- Np-Ga compound NpGa$_{2}$ (Fd$\bar{3}$m): DFT (LDA) cell volume per atom 17.6 Å³/atom
- SnHf$_{2}$GeO$_{8}$ (Cmmm): DFT (r2SCAN) cell volume per atom 11.6 Å³/atom
- Co-Pt-Ni-Al compound CoPtNi$_{2}$Al$_{4}$ (I4mm): DFT-PBEsol cell volume per atom 12.3 Å³/atom
- orthorhombic TiLaO$_{3}$, ε_[001] = +0.8%, uniaxial: DFT (r2SCAN) cell volume per atom 12.3 Å³/atom; vs measured: unstrained TiLaO3 (Pnma): volume = 12.52 Å³/atom (diffraction)
- Cr-Pd-Cu compound CrPd$_{2}$Cu (Fmmm): DFT (r2SCAN) cell volume per atom 14.0 Å³/atom
- K2MoOCl5 (I4mm): DFT (r2SCAN) cell volume per atom 25.6 Å³/atom; vs measured: K2MoOCl5 (Pnma): volume = 25.21 Å³/atom (diffraction)
- scandium copper aluminum germanide ScCuAl$_{4}$Ge$_{2}$ (R$\bar{3}$m): DFT (r2SCAN) cell volume per atom 17.8 Å³/atom
- Co-Al compound Co$_{6}$Al (R$\bar{3}$), P = 1.5 GPa: MEAM (force field) cell volume per atom 11.5 Å³/atom
- Li2HfF6 (P-31m): HISS+SOC cell volume per atom 11.0 Å³/atom; vs measured: volume = 11.06 Å³/atom (293 K, diffraction)
- sodium silver thallium fluoride Na$_{2}$AgTlF$_{6}$ (R3), (11$\bar{2}$0) biaxial strain, ε = -1%: hybrid DFT (HSE06) cell volume per atom 15.3 Å³/atom
- C$_{14}$H$_{18}$Au$_{2}$Cl$_{4}$N$_{2}$ (C2/m): rVV10 cell volume per atom 11.1 Å³/atom; vs measured: volume = 11.88 Å³/atom (298 K, diffraction)
- potassium mercury chloride KHgCl$_{3}$ (Pm$\bar{3}$m): SevenNet-l3i5 (machine-learned potential) cell volume per atom 30.5 Å³/atom
- cadmium iodide CdI$_{3}$ (C2), (100) biaxial strain, ε = +0.8%: PET-MAD-S 1.6 (machine-learned potential) cell volume per atom 45.4 Å³/atom
- Sc$_{2}$TeS (R3m), (10$\bar{1}$0) biaxial strain, ε = +2%: DFT-PBEsol cell volume per atom 20.9 Å³/atom
- GeH$_{3}$BCl$_{5}$AsSi (P2$_{1}$/m), P = 1 GPa: PET-OMAD-S+D3(BJ) (machine-learned potential) cell volume per atom 20.8 Å³/atom
- LiO (F-43m): MS2 cell volume per atom 10.8 Å³/atom; vs measured: LiO (P63/mmc): volume = 8.37 Å³/atom (diffraction)
- YRuIr (Imma): PET-OMat-S (machine-learned potential) cell volume per atom 18.0 Å³/atom
- Mn-Al compound Mn$_{3}$Al$_{4}$ (I4/mmm): PET-OMat-S (machine-learned potential) cell volume per atom 12.8 Å³/atom
- tantalum selenide TaSe$_{2}$ (R3m), P = 6 GPa: HSE06+D3(BJ) cell volume per atom 18.9 Å³/atom; vs measured: TaSe2 (P63/mmc) at ambient pressure: volume = 21.67 Å³/atom (diffraction)
- Sc$_{2}$GeO$_{4}$ (Fd$\bar{3}$m), P = 12 GPa: DFT-PBEsol cell volume per atom 12.0 Å³/atom
- Zn$_{6}$S$_{2}$Te$_{3}$Se (P1), P = 4 GPa: DFT (r2SCAN) cell volume per atom 22.9 Å³/atom
- Mg4Zn3CdSe8 (C2), +3% uniaxial strain along [001]: hybrid DFT (HSE06) cell volume per atom 25.6 Å³/atom
- Pt-In-Pb compound PtInPb (P4/nmm): PET-OMat-S (machine-learned potential) cell volume per atom 24.6 Å³/atom
- Sr4Zn8SnGeSi6 (I-42m), at 5 GPa: SevenNet-l3i5 (machine-learned potential) cell volume per atom 18.9 Å³/atom
- In$_{2}$Al$_{6}$As$_{7}$Bi (P3m1): GFN1-xTB (tight binding) cell volume per atom 24.4 Å³/atom
- scandium silver vanadium telluride Sc$_{3}$Ag$_{3}$VTe$_{8}$ (R$\bar{3}$m): hybrid DFT (HSE06) cell volume per atom 27.8 Å³/atom
- La$_{5}$P$_{4}$S (Immm): hybrid DFT (HSE06) cell volume per atom 27.1 Å³/atom
- hafnium titanium sulfide HfTi$_{4}$S$_{10}$ (P$\bar{3}$m1), (0001) biaxial strain, ε = +3%: r²SCAN+D3(BJ) cell volume per atom 20.6 Å³/atom
- NiAs-type AlAs (P63/mmc): HSEsol+SOC cell volume per atom 17.7 Å³/atom; vs measured: AlAs (F-43m): volume = 22.67 Å³/atom (diffraction)
- tantalum zinc nitride Ta$_{3}$ZnN (Cmcm), P = 6 GPa: DFT (r2SCAN) cell volume per atom 13.8 Å³/atom
- Ta5Pd2 (I4/mmm): PET-OMat-S (machine-learned potential) cell volume per atom 17.4 Å³/atom
- Cu-Zn-In compound Cu$_{5}$Zn$_{4}$In (P4/mmm), ε_[110] = +1.6%, uniaxial: MACE-MPA-0 (machine-learned potential) cell volume per atom 13.9 Å³/atom